Calculated properties

With r²SCAN, we obtain for WTe2 (space group P-6m2) a computed band gap of 1.04 eV. Experiment gives WTe2 (1T' monolayer, Pmn21) a band gap of 0.06 eV (monolayer, film, ARPES).
Calculations on Ba substituting for Cs in Cs2AgCuBr6 (space group I4/mmm) (25% Ba) with SCAN+rVV10 (remark: doubtful) yield a net magnetic moment of the simulation cell (spin only) of 0.226 Bohr magnetons and a max. atomic spin moment m_s of 0.035 Bohr magnetons.